First-principles data

Calculations on ZrTa4C5 (space group Immm) with PET-OMAD-S (machine-learned potential) yield a lowest zone-centre optic mode frequency (negative when imaginary) of 85.23 cm^-1.
Calculations on a (010)-oriented surface of AlIn$_4$P$_4$Sb (space group Cm, no. 8) (4.2 Å film) with DFT (PBEsol) yield an EA of 3.58 eV.
Calculations on ZnCd$_3$TeSe$_3$ (space group R3m, no. 160) with SevenNet-0 (machine-learned potential) yield a Voigt–Reuss–Hill shear modulus of 13.69 GPa, an E$_{VRH}$ of 37.17 GPa, a highest zone-center phonon frequency of the computed cell of 172.2 cm^-1, a mixing energy relative to Cd$_3$ZnSe$_4$ and Cd$_3$ZnTe$_4$ in the P$\bar{4}$3m structure of 8.006 meV atom⁻¹, a ν$_{VRH}$ of 0.358 and a polycrystalline P-wave velocity of 3.400 km/s.
Calculations on a (10$\bar{1}$0)-oriented surface of anti-NiAs-type NbN (10.2 Å film) with PET-OMAD-S (machine-learned potential) yield an E$_{surf}$ of 1.94 J/m^2.
Calculations on Sn$_5$Si$_7$ (space group Cm, no. 8) with DFT (PBE) (remark: doubtful: it includes the strain energy of another functional's geometry) yield an enthalpy of formation of 0.16 eV/atom.
Calculations on 2H-GaP with DFT (PBEsol) yield a C$_{44}$ of 42.65 GPa, a ν$_{VRH}$ of 0.244, a polycrystalline P-wave velocity of 6.096 km/s, an isotropic aggregate V$_S$ of 3.549 km/s and a Debye temperature from elastic constants of 431.1 K. In the lab, GaP (F-43m) shows a Poisson's ratio of 0.244 (isotropic average of measured elastic constants), a longitudinal speed of sound of 6.3 km/s and a transverse speed of sound of 3.75 km/s. In the lab, GaP (zincblende, F-43m) shows a Debye temperature of 460 K (300 K).
With DFT (PBEsol), we obtain for a Sb-on-Ge substitution (SbGe) in melilite-type ZnBa$_2$Ge$_2$O$_7$ (1 in 4) a net spin magnetic moment per cell of 0.999 Bohr magnetons and a largest single-site spin moment (m$_{max}$) of 0.196 Bohr magnetons.
With PBE+D3(BJ), we obtain for a 2D sheet of PtZrS$_2$Se$_2$ (space group Pm, no. 6) (2 layers) (remark: doubtful) a valence band maximum below the vacuum level of 5.44 eV.
Calculations on CaAl2Ge2 (space group P-3m1) with DFT (PBE) yield an average DOS within approximately ±0.2 eV of the Fermi level of 0.114 states/eV per atom.
Calculations on a sheet of TiSnPtSe6 (space group Cm) (1 layer) with DFT-LDA yield a calculated E$_g$^dir of 0.513 eV.
Calculations on the (001) surface of rock-salt SnSe (space group Fm-3m) (9.0 Å film) with DFT (PBE) yield a valence band maximum below the vacuum level of 4.20 eV. In experiments on SnSe (orthorhombic (GeS-type, Pnma)), the ionisation energy is 4.92 eV ((100) face, XPS secondary cut-off).
Calculations on SnHgNbTa$_5$ (space group Pmm2, no. 25) with SevenNet-l3i5 (machine-learned potential) yield an isotropic aggregate V$_S$ of 1.597 km/s and a Debye temperature from elastic constants of 202.3 K.